Simulation summary

When PdCoFe2 (P4/mmm, tetragonal) is calculated with EAM (force field), the mean atomic volume is 12 Å^3/atom.
When Cd3ZnS4 (P3m1) (-2.4% biaxial strain in the (0001) plane) is calculated with Stillinger-Weber (force field), the mean atomic volume is 23 Å^3/atom.
When SnGe3 (R3m) (-0.5% biaxial strain in the (0001) plane) is calculated with GGA-PBEsol, the mean atomic volume is 26 Å^3/atom.
When L10 FePt (P4/mmm) (-1.6% biaxial strain in the (001) plane) is calculated with WC, the mean atomic volume is 13 Å^3/atom. Experiment gives unstrained FePt (P4/mmm) a volume of 13.70 Å³/atom (diffraction).
When ordered Cd0.25Zn0.75O (P3m1, trigonal) (+0.75% biaxial strain in the (0001) plane) is calculated with MACE-MPA-0 (machine-learned potential), the mean atomic volume is 14 Å^3/atom.
When Si5C7 (Amm2, orthorhombic) is calculated with LDA, the mean atomic volume is 12 Å^3/atom.
When Sn2Si4C3Ge3 (Cm) (-1.2% biaxial strain in the (010) plane) is calculated with GGA-PBEsol, the mean atomic volume is 17 Å^3/atom.
When FeCoNi2 (Pmm2) (+0.8% biaxial strain in the (010) plane) is calculated with GGA-PBEsol, the mean atomic volume is 11 Å^3/atom.
When ZnNi4Mn2Si (R-3m, rhombohedral) is calculated with SevenNet-l3i5 (machine-learned potential), the mean atomic volume is 12 Å^3/atom.
When GeHfCSn (P3m1, trigonal) is calculated with GGA-PBEsol, the mean atomic volume is 19 Å^3/atom.
When SnPbCl4 (C2/m, monoclinic) is calculated with rev-vdW-DF2, the mean atomic volume is 30 Å^3/atom.
We ran PET-OMAD-S (machine-learned potential) on TeMoO6 (P4/mmm) (at 3 GPa) and found that its mean atomic volume is 14 Å^3/atom.
We ran r²SCAN on TiTaSiGe (Pmmm) (-1% biaxial strain in the (001) plane) and found that its mean atomic volume is 16 Å^3/atom.
When ordered PtGe0.5Si0.5 (P2_1/m, monoclinic) is calculated with PET-OMat-S (machine-learned potential), the mean atomic volume is 16 Å^3/atom.
We ran revPBE on MgZn2O3 (I-4m2) (+1.2% biaxial strain in the (001) plane) and found that its mean atomic volume is 13 Å^3/atom.
We ran r²SCAN on Hf2Ta3NbC6 (Pm) (-3% biaxial strain in the (001) plane) and found that its mean atomic volume is 11 Å^3/atom.